DFT (PBEsol) gives Sr2RuNbO6 in #87 (+0.8% biaxial strain in the (001) plane) a unit cell dimension a of 5.621 Å, a lattice constant c of 7.907 Å, a theoretical density of 6.184 g cm⁻³, a mean nearest-neighbour distance of 2.116 Å, a shortest Ru nearest-neighbour distance of 1.987 Å and a distance from ruthenium to the furthest atom in its first coordination sphere of 2.009 Å.
DFT (PBE) predicts that HfZrVN3 in Imm2 (+2% biaxial strain in the (001) plane, other dimensions held) has a magnetization M of 0.28 μB/atom.
HSE06 hybrid DFT gives copper(I) chromite (CuCrO2) in #12 (-0.5% biaxial strain in the (001) plane) a calculated band gap Eg of 3.21 eV. Experiment gives unstrained CuCrO2 (R-3m) a band gap of 3.2 eV.
GW (G0W0 from PBE) gives Ga2InN3 in #156 a calculated band gap Eg of 1.13 eV.
DFT (PBE) gives Ag5PS4Cl2 in Amm2 (-1.6% biaxial strain in the (010) plane) a me* of 0.23 mₑ.
PET-OMat-S (machine-learned potential) predicts that FeO in C2/m has an average volume per atom of 11.7 Å^3/atom. As measured, FeO (R-3m) has a volume of 10.04 Å³/atom (12 K, diffraction).
PBE+D3(BJ) gives Fe3SeTe2 in #99 (-1.5% uniaxial strain along [100]) a lattice constant c of 18.28 Å, a theoretical density of 7.220 g cm⁻³, a mean nearest-neighbour distance of 2.467 Å, a shortest Te nearest-neighbour distance of 2.556 Å, a distance from tellurium to the furthest atom in its first coordination sphere of 2.577 Å and a ⟨ε⊥⟩ of 0.594 %.
DFT-LDA predicts that ordered PbGeSe1.5Te1.5 in #8 (+1.5% biaxial strain in the (001) plane) has an average volume per atom of 26.4 Å^3/atom.
SevenNet-0 (machine-learned potential) gives ZrNb5N6 in #65 a formation enthalpy of -1.09 eV atom⁻¹.
DFT (PBEsol) predicts that FeMn3Si4 in #146 has a theoretical density of 6.264 g cm⁻³, a mean nearest-neighbour distance of 2.257 Å, a unit cell dimension a of 6.306 Å, a lattice constant c of 7.691 Å and an average of the 13 shortest interatomic distances from the Mn site of 2.547 Å.
PET-MAD-S 1.6 (machine-learned potential) predicts that Au2CuSn3 in #194 (-2.25% biaxial strain in the (0001) plane) has an energy difference ΔE with respect to the unstrained lattice of 9.267 meV atom⁻¹ and a ⟨σ∥⟩ (tension positive) of -2.940 GPa.
SevenNet-0 (machine-learned potential) predicts that HfCo2NiSi4 in #6 has a Voigt–Reuss–Hill shear modulus of 41.18 GPa, a Hill-averaged Young's modulus of 113.3 GPa, a ν_VRH of 0.376, a longitudinal sound velocity vl (polycrystalline) of 5.316 km/s, a vt (polycrystal) of 2.373 km/s and a θD from the mean sound velocity of 336.7 K.
DFT (PBE) gives NaLaZr2O6 in Amm2 a formation enthalpy of -3.18 eV atom⁻¹.
MACE-MPA-0+D3(BJ) (machine-learned potential) predicts that ordered Sb2S1.5Te1.5 in #10 has an average volume per atom of 27.7 Å^3/atom.
LDA (VWN) gives LiCa2Al in Fm-3m a DOS near EF (about ±0.2 eV) of 0.657 states/eV per atom and a mean Fermi velocity ⟨vF⟩ of 3.433 10⁵ m/s.
PET-OMat-S (machine-learned potential) predicts that GaAl5N3As3 in #156 has an average volume per atom of 16.3 Å^3/atom.
PET-OMat-S (machine-learned potential) gives MoC2 in #180 a formation enthalpy of 1.17 eV atom⁻¹.
PBE+D3(BJ) predicts that WSSe in P-3m1 (+2% biaxial strain in the (0001) plane, other dimensions held) has an energy difference ΔE with respect to the unstrained lattice of 11.54 meV atom⁻¹ and a ⟨σ∥⟩ (tension positive) of 4.993 GPa.
PBE+D3(BJ) predicts that GaBNP in #156 has a formation enthalpy of 0.27 eV atom⁻¹.
r2SCAN meta-GGA predicts that ScTlSe2 in #166 (-3.6% uniaxial strain along [0001]) has an average volume per atom of 25.8 Å^3/atom.
PBE+D3(BJ) predicts that ordered Sb2S1.5Se1.5 in #26 (+3.6% uniaxial strain along [001], other dimensions held) has a me* of 0.36 mₑ.
DFT (PBEsol) gives RuNiGeSi in #4 (-1% uniaxial strain along [010]) a distance from silicon to the furthest atom in its first coordination sphere of 2.987 Å and a ⟨ε⊥⟩ of 0.377 %.
CHGNet 0.3.0 (machine-learned potential) predicts that Ga2AsSb in R3m (+3% uniaxial strain along [0001]) has an average volume per atom of 26.8 Å^3/atom.
DFT-LDA predicts that ordered YAl0.5In0.5N2 in #8 has a calculated lowest direct bandgap of 1.573 eV.